As measured, unstrained W0.5Mo0.5Se2 (alloy, P63/mmc) has a smallest direct gap of 1.56 eV (optical absorption at room temperature). At the HSE06@PBE level, ordered W0.5Mo0.5Se2 [Pmma] ((001) biaxial strain, ε = +1%) shows a computed direct band gap of 1.557 eV.

According to r2SCAN, Cu3GaIn2O6 [P-3m1] has a computed direct band gap of 1.303 eV.

According to HSE06@PBE, Ga4Al4As7Sb [Pm] (-2% uniaxial strain along [001]) has a computed direct band gap of 1.222 eV.

According to PBE, a sheet of WSSe (-1.5% biaxial strain in its plane) has a computed direct band gap of 1.920 eV.

At the HSE06 level, As3NbPTa3 [C2] (remark: doubtful: the step to a band edge, which was taken from another method's bands, may not hold here) shows a computed direct band gap of 0.279 eV.

In the lab, ZnO (P63mc) shows a band gap of 3.2 eV (bulk). According to HSE06, ZnO (zinc monoxide) [P4/mmm] (remark: doubtful: the step to a band edge, which was taken from another method's bands, may not hold here) has a computed direct band gap of 3.629 eV.

According to GW (G0W0@PBE), C7Si [P-43m] ((001)-plane biaxial strain: +2%, cell clamped out of plane) has a computed direct band gap of 3.646 eV.

According to HSE06@PBE, Br3Cd2Cl3Cs2 [P-6m2] has a computed direct band gap of 4.255 eV.